First-principles data

compound; space group; theory; result; experiment
Bi₂InTe₄; R-3m; r2SCAN+rVV10; "quadrupole coupling size (In) 3.99 MHz; highest NQR line (In) 0.665 MHz"; -
langbeinite-type K₂Mn₂O₁₂S₃; -; r2SCAN+U shifted to the HSE06 gap; "refractive index at long wavelengths 1.60; electronic permittivity 2.56; refractive index at 589 nm 1.61; Abbe number 72; onset of direct absorption at 1 per μm 6.51 eV; calculated onset above band gap 0.49 eV"; refractive index = 1.572 (at 589 nm)
Ti5Co4Al; P4/mmm; r²SCAN; "nearest neighbours (Ti–Co) 2.58 Å; nearest neighbours (Ti–Al) 2.77 Å"; -
V(PO4)F; P-1; r2SCAN+U shifted to the HSE06 gap; "onset of direct absorption at 1 per μm 2.95 eV; calculated onset above band gap 0.11 eV; onset of direct absorption at 10 per μm 3.13 eV; direct absorption at 589 nm 0.00 per μm; efficiency of an ideal solar cell 0.5 μm thick by direct absorption 5.1 %"; -
RuIr3Si2; Pmc21; r²SCAN; "mean Bader charge (Ru) -0.20 e; mean Bader charge (Ir) -0.85 e; mean Bader charge (Si) 1.38 e"; -
Cl₆CuHRb₂; I4/mmm; r2SCAN + spin-orbit coupling; "valence spin splitting 0.00 meV; valence spin splitting coefficient α 0.00 eV Å; conduction spin splitting 0.00 meV; conduction spin splitting coefficient α 0.00 eV Å"; -
Al₄Ga₂Hf₃; C2/m; r²SCAN; "mean Bader charge (Hf) 1.02 e; mean Bader charge (Ga) -1.57 e; mean Bader charge (Al) 0.02 e"; -
S₃Sb₂; R-3m; HSE06; "calculated least direct gap 0.78 eV; calculated band gap with spin-orbit coupling 0.68 eV; calculated least direct gap with spin-orbit coupling 0.68 eV"; S3Sb2 (Pnma): smallest direct gap = 1.72 eV (single crystal, optical absorption), band gap = 1.68 eV
Cl₁₂In₅Ti₂; C2/m; r2SCAN+U+rVV10; formation energy -1.3 eV per atom; -
BiO₃Sc; Pcca; r²SCAN; volume 15 Å³ per atom; BiO3Sc (C2): volume = 13.73 Å³/atom (diffraction)
Al₄Zn₂Zr₃; C2/m; r²SCAN; "permittivity at 633 nm (ε1) 4.8; permittivity at 633 nm (ε2) 18"; -
Br₄K₂O₂U; C2/m; r2SCAN+rVV10; "field gradient Vzz (O) -0.21 ×10²¹ V/m²; field gradient's asymmetry (O) 0.70; quadrupole coupling size (O) 0.128 MHz; highest NQR line (O) 0.036 MHz; field gradient Vzz (Br) -12.5 ×10²¹ V/m²; field gradient's asymmetry (Br) 0.65"; -